Computed values

According to PBEsol, CaZn2WO6 (R3) (remark: doubtful) has an effective mass of electrons of 1.48 m_0.
At the optB88-vdW level, InKRb₂Br₄ (P2/m) shows a calculated VBM–CBM gap of 3.1 eV.
At the PET-MAD-S 1.6 (machine-learned potential) level, ZnNbSc₂ (P4/mmm) shows a polycrystalline shear modulus in the Voigt-Reuss-Hill approximation of 34.27 GPa, an isotropic Young's modulus in the Voigt–Reuss–Hill (VRH) scheme of 90.37 GPa, an elastic constant C11 of 124.5 GPa, an elastic constant C12 of 50.23 GPa, an elastic constant C13 of 74.05 GPa and an elastic constant C33 of 100.6 GPa.
According to PBEsol, ZnSc₂Mg₂ (I4/mmm) (remark: doubtful: it relaxed to a cell whose proportions differ from the given one's by over 8%) has a volume per atom of 21 Å³ per atom.
According to PET-OMat-S (machine-learned potential), Zn₂Ir₄TiHf (P4/mmm) has a compression modulus of 211 GPa.
According to MS0, Pt2CdZn (Pmmm) has a near-Fermi-level density of states (DOS, window half-width ≈ 0.2 eV) of 0.239 states/eV per atom and an average band velocity magnitude at EF of 10.07 10⁵ m/s.
At the PBEsol level, SrNa₂AsF (P4/mmm) (remark: doubtful: two programs disagree under PBEsol) shows a hole conductivity effective mass (directional harmonic mean) of 0.315 m_0.
According to r2SCAN, Ba10CaLa (I4/mmm) (-1% biaxial strain in the (100) plane) has a near-Fermi-level density of states (DOS, window half-width ≈ 0.4 eV) of 1.433 states/eV per atom, an elastic strain energy of 0.815 meV atom⁻¹ and a ⟨σ∥⟩ (tension positive) of -0.229 GPa.
According to r2SCAN, Al₂InN₃ (P-3m1) (remark: without LO-TO splitting) has a highest Γ-point phonon frequency of 729 cm⁻¹.
According to SCAN, Rh2As (Fm-3m) has a near-Fermi-level density of states (DOS, window half-width ≈ 0.2 eV) of 0.334 states/eV per atom and an average band velocity magnitude at EF of 8.423 10⁵ m/s.
At the r2SCAN level, PbSnCd₂Ge₂P₂As₂ (P1) (+0.8% biaxial strain parallel to (100)) shows a cell parameter a of 6.362 angstrom, a unit-cell parameter b of 6.603 angstrom, a lattice parameter c of 6.704 angstrom, a calculated density of 6.085 g/cm3, a mean nearest-neighbour distance of 2.531 angstrom and a shortest P nearest-neighbour distance of 2.423 angstrom.
At the PBE0 level, cubic perovskite CaSnO3 (Pm-3m) shows a calculated VBM–CBM gap of 3.9 eV. Experiment gives CaSnO3 (Pnma) an optical gap of 4.44 eV (at an unstated temperature).